Simulation summary

Calculations on Hf₃TaC₄ (space group R3̄m, no. 166) with r2SCAN meta-GGA yield a shear elastic modulus of 212 GPa, a Young's modulus of elasticity of 504 GPa, a Poisson ratio of 0.19, a ρ_calc of 13.1 g/cm³, a B of 269 GPa and an A^U of 0.02.

With r2SCAN meta-GGA, we obtain for Mg₅Al (space group P6̄2m, no. 189) a shear elastic modulus of 18.2 GPa, a Young's modulus of elasticity of 48.1 GPa, a Poisson ratio of 0.32, a ρ_calc of 1.93 g/cm³, a B of 44.5 GPa and an A^U of 0.09.

With r2SCAN meta-GGA, we obtain for Sc₂MgHfRh₄ (space group R3̄m, no. 166) a shear elastic modulus of 70.0 GPa, a Young's modulus of elasticity of 183 GPa, a Poisson ratio of 0.30, a ρ_calc of 8.99 g/cm³, a B of 156 GPa and an A^U of 0.01.

With r2SCAN meta-GGA, we obtain for Mg₃Ir (space group P6₃/mmc, no. 194) a shear elastic modulus of 32.5 GPa, a Young's modulus of elasticity of 86.2 GPa, a Poisson ratio of 0.33, a ρ_calc of 5.98 g/cm³, a B of 83.0 GPa and an A^U of 0.69.

Calculations on YAu₂Si (space group Pnma, no. 62) with r2SCAN meta-GGA yield a shear elastic modulus of 52.0 GPa, a Young's modulus of elasticity of 136 GPa, a Poisson ratio of 0.31, a ρ_calc of 11.2 g/cm³, a B of 121 GPa and an A^U of 0.10.

In experiments on Ti2N (P42/mnm), the density is 4.913 g/cm³ (X-ray density). With r2SCAN meta-GGA, we obtain for Ti₂N (space group P3̄1m, no. 162) a shear elastic modulus of 104 GPa, a Young's modulus of elasticity of 267 GPa, a Poisson ratio of 0.29, a ρ_calc of 4.99 g/cm³, a B of 212 GPa and an A^U of 0.22.

With r2SCAN meta-GGA, we obtain for Ca5Au2Cd (space group I4/mcm) a shear elastic modulus of 16.1 GPa, a Young's modulus of elasticity of 41.9 GPa, a Poisson ratio of 0.30, a ρ_calc of 5.00 g/cm³, a B of 34.8 GPa and an A^U of 0.31.

Calculations on Ti6FePd (space group C2/m) with r2SCAN meta-GGA yield a shear elastic modulus of 54.2 GPa, a Young's modulus of elasticity of 143 GPa, a Poisson ratio of 0.32, a ρ_calc of 5.99 g/cm³, a B of 133 GPa and an A^U of 0.55.

Calculations on HfTi4Se10 (space group P-3m1) with r²SCAN+rVV10 yield a shear elastic modulus of 25.1 GPa, a Young's modulus of elasticity of 61.2 GPa, a Poisson ratio of 0.22, a ρ_calc of 5.66 g/cm³, a B of 30.4 GPa and an A^U of 2.7.

Calculations on SrAg2S2 (space group I41/amd) with r2SCAN meta-GGA yield a shear elastic modulus of 17.6 GPa, a Young's modulus of elasticity of 46.4 GPa, a Poisson ratio of 0.32, a ρ_calc of 5.11 g/cm³, a B of 40.7 GPa and an A^U of 1.1.

With r2SCAN meta-GGA, we obtain for NbVFe₂Sb₂ (space group Pm, no. 6) a shear elastic modulus of 71.4 GPa, a Young's modulus of elasticity of 179 GPa, a Poisson ratio of 0.26, a ρ_calc of 8.20 g/cm³, a B of 123 GPa and an A^U of 0.55.

Calculations on BaMnPtO6 (space group P312) with r2SCAN meta-GGA yield a shear elastic modulus of 38.9 GPa, a Young's modulus of elasticity of 103 GPa, a Poisson ratio of 0.33, a ρ_calc of 6.19 g/cm³, a B of 93.6 GPa and an A^U of 1.2.

Calculations on Sc₅PtAu₄ (space group P4/mmm, no. 123) with r2SCAN meta-GGA yield a shear elastic modulus of 42.3 GPa, a Young's modulus of elasticity of 114 GPa, a Poisson ratio of 0.35, a ρ_calc of 10.5 g/cm³, a B of 123 GPa and an A^U of 0.40.

With r2SCAN meta-GGA, we obtain for NiPS (space group P2₁/c, no. 14) a shear elastic modulus of 29.5 GPa, a Young's modulus of elasticity of 80.0 GPa, a Poisson ratio of 0.36, a ρ_calc of 4.25 g/cm³, a B of 92.3 GPa and an A^U of 14.

Calculations on InNb₃(PO₄)₆ (space group R3, no. 146) with r2SCAN meta-GGA yield a shear elastic modulus of 39.4 GPa, a Young's modulus of elasticity of 96.4 GPa, a Poisson ratio of 0.22, a ρ_calc of 3.28 g/cm³, a B of 56.4 GPa and an A^U of 1.2.

When LiCoO2 (R-3m) is measured, the shear modulus is 80 GPa (pulse-echo ultrasound), the Young's modulus is 198 GPa (pulse-echo ultrasound), the Poisson's ratio is 0.24 (pulse-echo ultrasound), the density is 5.03 g/cm³ and the bulk modulus is 149.2 GPa. With r²SCAN+U, we obtain for layered LiCoO2 (space group R-3m) a shear elastic modulus of 105 GPa, a Young's modulus of elasticity of 260 GPa, a Poisson ratio of 0.24, a ρ_calc of 5.10 g/cm³, a B of 158 GPa and an A^U of 0.81.

With r2SCAN meta-GGA, we obtain for Ti3Pt3Zn2 (space group Immm) a shear elastic modulus of 83.4 GPa, a Young's modulus of elasticity of 217 GPa, a Poisson ratio of 0.30, a ρ_calc of 12 g/cm³, a B of 179 GPa and an A^U of 1.3.

With r2SCAN meta-GGA, we obtain for ScAuZn₁₁ (space group C2/m, no. 12) a shear elastic modulus of 50.5 GPa, a Young's modulus of elasticity of 130 GPa, a Poisson ratio of 0.29, a ρ_calc of 8.12 g/cm³, a B of 102 GPa and an A^U of 0.18.

With r2SCAN meta-GGA, we obtain for TiNb₆Pt (space group Amm2, no. 38) a shear elastic modulus of 54.5 GPa, a Young's modulus of elasticity of 149 GPa, a Poisson ratio of 0.36, a ρ_calc of 9.62 g/cm³, a B of 183 GPa and an A^U of 0.32.

With r2SCAN meta-GGA, we obtain for CuSb3(PO4)6 (space group R3) a shear elastic modulus of 50.4 GPa, a Young's modulus of elasticity of 123 GPa, a Poisson ratio of 0.22, a ρ_calc of 3.80 g/cm³, a B of 73.5 GPa and an A^U of 0.41.

With r2SCAN meta-GGA, we obtain for VNiZn (space group Pmmn, no. 59) a shear elastic modulus of 58.9 GPa, a Young's modulus of elasticity of 157 GPa, a Poisson ratio of 0.34, a ρ_calc of 7.83 g/cm³, a B of 157 GPa and an A^U of 2.1.

With r2SCAN meta-GGA, we obtain for Cu₃(PO₄)₂ (space group R3, no. 146) a shear elastic modulus of 33.7 GPa, a Young's modulus of elasticity of 86.0 GPa, a Poisson ratio of 0.28, a ρ_calc of 4.11 g/cm³, a B of 63.8 GPa and an A^U of 0.24.

Calculations on SnGe4Te5 (space group Immm) with r²SCAN+rVV10 yield a shear elastic modulus of 35.7 GPa, a Young's modulus of elasticity of 87.0 GPa, a Poisson ratio of 0.22, a ρ_calc of 6.37 g/cm³, a B of 51.4 GPa and an A^U of 3.7.

Calculations on Ca₂Ta₂VO₈ (space group C2/c, no. 15) with r²SCAN+U yield a shear elastic modulus of 50.3 GPa, a Young's modulus of elasticity of 134 GPa, a Poisson ratio of 0.33, a ρ_calc of 6.44 g/cm³, a B of 123 GPa and an A^U of 0.97.

Calculations on Ni₃Ge₄ (space group C2/m, no. 12) with r2SCAN meta-GGA yield a shear elastic modulus of 54.6 GPa, a Young's modulus of elasticity of 145 GPa, a Poisson ratio of 0.33, a ρ_calc of 7.88 g/cm³, a B of 136 GPa and an A^U of 1.5.

With r²SCAN+rVV10, we obtain for Hg3Te2Se (space group Imm2) a shear elastic modulus of 13.0 GPa, a Young's modulus of elasticity of 35.5 GPa, a Poisson ratio of 0.37, a ρ_calc of 7.91 g/cm³, a B of 46.0 GPa and an A^U of 1.4.

Calculations on Gd₂Fe₁₇N₃ (space group R3̄m, no. 166) with r2SCAN meta-GGA yield a shear elastic modulus of 87.3 GPa, a Young's modulus of elasticity of 220 GPa, a Poisson ratio of 0.26, a ρ_calc of 7.85 g/cm³, a B of 153 GPa and an A^U of 0.06.

With r2SCAN meta-GGA, we obtain for La₂Ni₄GaSi (space group P3̄m1, no. 164) a shear elastic modulus of 33.1 GPa, a Young's modulus of elasticity of 89.6 GPa, a Poisson ratio of 0.35, a ρ_calc of 7.09 g/cm³, a B of 100 GPa and an A^U of 1.5.

With r2SCAN meta-GGA, we obtain for Ca₄RuN₄ (space group P1̄, no. 2) a shear elastic modulus of 50.7 GPa, a Young's modulus of elasticity of 130 GPa, a Poisson ratio of 0.28, a ρ_calc of 3.86 g/cm³, a B of 97.3 GPa and an A^U of 0.42.

With r2SCAN meta-GGA, we obtain for Ta₂Mn₃Ge (space group P6₃/mmc, no. 194) a shear elastic modulus of 119 GPa, a Young's modulus of elasticity of 292 GPa, a Poisson ratio of 0.23, a ρ_calc of 11.9 g/cm³, a B of 180 GPa and an A^U of 0.08.

With r2SCAN meta-GGA, we obtain for LaPt₃Ga₄ (space group P4/mmm, no. 123) a shear elastic modulus of 24.4 GPa, a Young's modulus of elasticity of 68.7 GPa, a Poisson ratio of 0.41, a ρ_calc of 11 g/cm³, a B of 128 GPa and an A^U of 1.1.

Calculations on spinel MgSc2Se4 (space group Fd-3m) with r2SCAN meta-GGA yield a shear elastic modulus of 23.5 GPa, a Young's modulus of elasticity of 62.7 GPa, a Poisson ratio of 0.33, a ρ_calc of 4.09 g/cm³, a B of 62.8 GPa and an A^U of 0.77.